First-principles data

## GaCrF₆ [R3̄]
r²SCAN results
largest local magnetic moment (spin contribution): 2.739 μB

## Fe₂HfO [Cmmm], parallel spins
AM05 results
largest local magnetic moment (spin contribution): 2.533 μB

## Fe-langasite Sr₃Fe₃Si₂NbO₁₄, 120° spin structure
r²SCAN results
remark: doubtful: differences from other cells or methods may come from unequal k-meshes, smearings or other settings
largest local magnetic moment (spin contribution): 3.713 μB
measured: Sr3Fe3Si2NbO14 (P321): ordered moment 3.87 μB (for Fe, 1.8 K, neutron powder diffraction)

## CrLaCl₂F₄ [I4/mmm], (001)-layered antiferromagnetic order
PBEsol+U results
largest local magnetic moment (spin contribution): 2.888 μB

## MnLiKCl₆ [P312]
PBEsol+SOC results
largest local magnetic moment (spin contribution): 2.853 μB
largest orbital moment magnitude on any atom: 0.000 μB

## OsMnBaO₆ [P312]
GGA-PBEsol results
largest local magnetic moment (spin contribution): 2.382 μB

## In₂NiO₄ [Imma]
GGA-PBEsol results
largest local magnetic moment (spin contribution): 1.515 μB

## MnNiV2O7 [C2]
GGA-PBEsol results
remark: not the ground state
largest local magnetic moment (spin contribution): 3.814 μB